Task: estimate the BEEF-vdW result for 1T-silicon ditelluride (P-3m1) (+3% strain applied along the [11-20] axis).
Answer: atomic volume 29.6 Å³/atom

Q: What does DFT (r2SCAN) give for MnPt2Pd8 (C2/m) (spins alternating (010) planes)?
A: The atomic volume is 14.9 Å³/atom.

Task: estimate the DFT (PBEsol) result for PbMgCs2 (Cmcm).
Answer: atomic volume 46.6 Å³/atom

Q: What does DFT (PBEsol) give for Sn2InTe4 (P2/m)?
A: The atomic volume is 31.8 Å³/atom.

Q: What does DFT (r2SCAN) give for NiTiHf (Pnma)?
A: The atomic volume is 16.4 Å³/atom.

Q: What does DFT (PBEsol) give for ZrCdN2 (I41/amd)?
A: The atomic volume is 12.8 Å³/atom.

Q: What does PET-OMat-S (machine-learned potential) give for Rb2InBiCl6 (Fm-3m)?
A: The atomic volume is 37.3 Å³/atom.

Task: estimate the DFT (r2SCAN) result for Hf2Ge (I4/mcm) (+1.5% strain applied along the [001] axis).
Answer: atomic volume 19.4 Å³/atom

Q: What does rev-vdW-DF2 give for SrBaSbI (R3m)?
A: The atomic volume is 43.1 Å³/atom.

Experiment gives C5H13Cl3N2Zn (P21) a volume of 11.21 Å³/atom (293 K, diffraction).
Task: estimate the rVV10 result for C5H13Cl3N2Zn (P21).
Answer: atomic volume 10.7 Å³/atom

Task: estimate the PET-OMat-S (machine-learned potential) result for Al3Co2W3 (P-62m).
Answer: atomic volume 14.6 Å³/atom

Task: estimate the DFT (r2SCAN) result for SnHgCu2SSe3 (Amm2).
Answer: atomic volume 24.0 Å³/atom